Calculations on cubic copper(I) iodide (CuI) (Fm-3m) with GFN1-xTB (tight binding) yield a volume of 24.3 Å³ per atom. Experimentally, CuI (F-43m) has a volume of 29.08 Å³/atom (diffraction).
With PET-OMAD-S+D3(BJ) (machine-learned potential), we obtain for monoclinic GeHf2N4 (P2_1/m) a volume of 14.2 Å³ per atom.
Calculations on hexagonal GeSnO4 (P6_3mc) with DFT-PBEsol yield a calculated smallest direct gap of 2.029 eV.
With PET-OMat-S (machine-learned potential), we obtain for monoclinic CoPt3Ni4Si8 (Pm) a lowest optical phonon at the zone centre (negative if imaginary) of 77.18 cm⁻¹.
Calculations on monoclinic InGaScAlO6 (Cm) (at 5 GPa) with DFT-PBE yield a lattice constant a of 12.71 Å, a lattice constant b of 3.194 Å, a lattice constant c of 5.995 Å, a density of 4.951 g/cm³, a mean distance to the nearest neighbour of 1.897 Å and a shortest distance from O to its first shell of neighbours of 1.807 Å.
Calculations on EuGe2-type barium disilicide (-3% biaxial strain in the (0001) plane) with DFT-PBE yield a lattice constant a of 3.948 Å, a lattice constant c of 5.463 Å, a density of 4.358 g/cm³, a mean distance to the nearest neighbour of 2.690 Å, a shortest distance from Si to its first shell of neighbours of 2.391 Å and a longest distance from Si to its first shell of neighbours of 2.391 Å. In the lab, BaSi2 (high-pressure form, EuGe2 type, P-3m1) shows a density of 4.26 g/cm³. In the lab, unstrained BaSi2 (P-3m1) shows a = 4.061, c = 5.293 Å (polycrystal, powder XRD).
With DFT-PBEsol, we obtain for cubic potassium hexabromoselenate (K2SeBr6) (Fm-3m) a volume of 30.8 Å³ per atom. In experiments on it, the volume is 30.91 Å³/atom (diffraction).
With DFT-PBE, we obtain for cubic Pr3CdC (Pm-3m) a density of states within about 0.2 eV of the Fermi level of 4.119 states/eV per atom, a spin polarisation near the Fermi level of 76.36 % and a largest spin moment on one atom of 1.973 μB.
With DFT-PBEsol, we obtain for orthorhombic KLaCrO3 (Imm2) (remark: not the ground state) a density of states within about 0.2 eV of the Fermi level of 0.389 states/eV per atom, a spin polarisation near the Fermi level of 60.40 % and a largest spin moment on one atom of 2.190 μB.
With PET-OMat-S (machine-learned potential), we obtain for monoclinic HfTi3Si4 (Pm) (-0.5% biaxial strain in the (001) plane) a volume of 15.5 Å³ per atom.
Calculations on hexagonal thorium monosilicide (ThSi) (P6_3/mmc) with DFT (LDA) yield a density of states within about 0.2 eV of the Fermi level of 0.450 states/eV per atom and a mean Fermi velocity of 2.720 10⁵ m/s.
Calculations on TiGe3O8 (C2/m) with DFT-PBE yield a density of 5.438 g/cm³, a mean distance to the nearest neighbour of 1.914 Å, a lattice constant a of 9.045 Å, a lattice constant b of 5.874 Å, a lattice constant c of 4.526 Å and a β of the conventional cell of 90.21 °.
With rev-vdW-DF2, we obtain for a free-standing 2D crystal of NbMoS3Se (+0.75% uniaxial strain along a shortest lattice vector) (remark: doubtful) a work function of 6.18 eV.
With DFT-PBEsol, we obtain for monoclinic Lu4In4AlGaN10 (Pm) a mean electron mass of 0.16 electron masses.
Calculations on NbFe6Pb6 (P6/mmm) with vdW-DF-cx yield a density of states within about 0.4 eV of the Fermi level of 0.817 states/eV per atom, a spin polarisation near the Fermi level of -38.42 % and a largest spin moment on one atom of 2.444 μB.
With PBE0, we obtain for trigonal SiGe7 (P3m1) (-1.5% uniaxial strain along [0001]) a calculated smallest direct gap of 1.248 eV.
Calculations on tetragonal Ge2SiN4 (I-42d) (-1.2% biaxial strain in the (001) plane) with PET-OMat-S (machine-learned potential) yield an energy relative to the unstrained cell of 2.990 meV/atom and a mean in-plane stress, positive in tension of -3.519 GPa.
With GW (G0W0 from PBE), we obtain for rhombohedral barium titanate (R3m) a calculated band gap of 3.91 eV. As measured, BaTiO3 (P4mm) has a band gap of 3.23 eV.
With DFT (r2SCAN), we obtain for trigonal mercury telluride (HgTe) (P3_221) an elastic constant C44 of 15.00 GPa, a Poisson's ratio (Hill average) of 0.216, a longitudinal speed of sound in a polycrystal of 1.813 km/s, a transverse speed of sound in a polycrystal of 1.091 km/s and an elastic Debye temperature of 112.4 K. When HgTe (F-43m) is measured, the Poisson's ratio is 0.344 (isotropic average of measured elastic constants) and the longitudinal speed of sound is 2.76 km/s (298 K). When HgTe (sphalerite, F-43m) is measured, the Debye temperature is 142 K (0 K).
With DFT-PBE, we obtain for cubic BaNiAs (P2_13) a net moment of 0.00 μB per atom.
With SevenNet-l3i5 (machine-learned potential), we obtain for orthorhombic Fe2PtCo (Pmmm) (remark: without LO-TO splitting) a top optical phonon of 302 cm⁻¹.
With DFT-PBEsol, we obtain for tetragonal LaIrGe3 (I4mm) a density of states within about 0.2 eV of the Fermi level of 0.286 states/eV per atom.
Calculations on LiIn (Pm-3m) with rSCAN (remark: doubtful: it includes the strain energy of another functional's geometry) yield an energy of formation of -0.33 eV per atom.
With DFT (LDA), we obtain for HgSnSeTe (P-6m2) a density of states within about 0.2 eV of the Fermi level of 0.339 states/eV per atom.
Calculations on orthorhombic HZO (HfZrO4) (Pmn2_1) (at 2 GPa) with DFT-PBE yield a hole mass (harmonic mean over directions) of 2.013 m_e.
Calculations on tetragonal Hf2MnNi (P4/mmm) with DFT-PBE yield an energy of formation of -0.32 eV per atom.
Calculations on trigonal SnGeSSe3 (P3m1) with PET-MAD-S 1.6+D3(BJ) (machine-learned potential) (remark: without LO-TO splitting) yield a top optical phonon of 342 cm⁻¹.
Calculations on W5GeSi9 (Fmm2) (-2.4% uniaxial strain along [010], other dimensions held) with DFT-PBE yield an energy relative to the unstrained cell of 12.39 meV/atom and a uniaxial stress, positive in tension of -12.14 GPa.
Calculations on cubic HfCo2 (Fd-3m) with DFT-PBEsol yield a density of 12.75 g/cm³, a mean distance to the nearest neighbour of 2.527 Å, a lattice constant a of 6.759 Å and a mean distance from the Co site to its 6 nearest neighbours of 2.390 Å. Experimentally, it has a = 6.896 Å (C15, 298 K).
With HSE06@PBE, we obtain for a free-standing 2D crystal of BiSbS3 a calculated band gap of 1.40 eV.
With MACE-MPA-0 (machine-learned potential), we obtain for orthorhombic TaNb2P3 (Cmmm) a bulk modulus of 204 GPa.
With r2SCAN+rVV10, we obtain for tetragonal SnGeSe2 (P4mm) a volume of 26.0 Å³ per atom.